Q: What does HSE06 give for CaK2Se4Ti (P2/m, #10)?
A: The volumetric mass density is 3.724 g/cc, the mean NN distance is 2.807 Å, the unit cell dimension a is 7.119 Å, the lattice constant b is 3.997 Å, the lattice parameter c is 7.880 Å and the β angle of the conventional unit cell is 106.5 degrees.

Task: estimate the HSE06 result for Hg5Pb3Se8 (P3m1, #156) (keeping the Pb3Hg5S8 lattice).
Answer: calculated energy gap 0.7 eV

Task: estimate the HSE06 result for cubic double perovskite Ba2BiLuO6.
Answer: calculated energy gap 3.4 eV

Task: estimate the PBEsol result for Zr5SnN8 (F-43m) (remark: doubtful).
Answer: direction-averaged optical dielectric constant 10.03 and n_∞ (orientational average) 3.167

Q: What does optPBE-vdW give for Na2S2SbScSe2 (P2/m, #10) (remark: doubtful)?
A: The average electron effective mass is 0.82 m₀.

Task: estimate the PBEsol result for CdMgSeTe (Pmn21, #31).
Answer: bulk modulus B 43 GPa

Task: estimate the LDA result for C3Y4 (I-43d, #220).
Answer: calculated minimum direct band gap 0.456 eV

Q: What does PET-MAD-S 1.6 (machine-learned potential) give for Hg8S3Se4Te (P4/mmm, #123)?
A: The lowest ω_opt(Γ) (< 0 if imaginary) is 16.13 cm^-1.

Q: What does r2SCAN give for InSe2 (P1)?
A: The cell volume per atom is 29 Å^3/atom.

Task: estimate the MACE-MPA-0 (machine-learned potential) result for LaFeO3 (Imma).
Answer: cell volume per atom 13 Å^3/atom
As measured, LaFeO3 (Pnma) has a volume of 12.14 Å³/atom (275 K, diffraction).

Task: estimate the rVV10 result for C12H8Br2AuN4 (P-1) (at 10 GPa) (remark: doubtful: the cell isn't fully relaxed).
Answer: near-Fermi-level density of states (DOS, window half-width ≈ 0.4 eV) 0.101 states/eV per atom

Q: What does EAM (force field) give for Ag4MgPd4 (I4/mmm, #139) (biaxial ε_∥ = -3%, (110) plane)?
A: The elastic strain energy is 10.96 meV/atom and the average in-plane stress (tensile positive) is -3.940 GPa.